Ho2InGe2 (P4/mbm): calculated and measured properties

### Volume
| source | value | notes |
|---|---|---|
| r2SCAN | 22.28 Å³/atom | calculated |
| lab | 21.81 Å³/atom | 120 K, diffraction |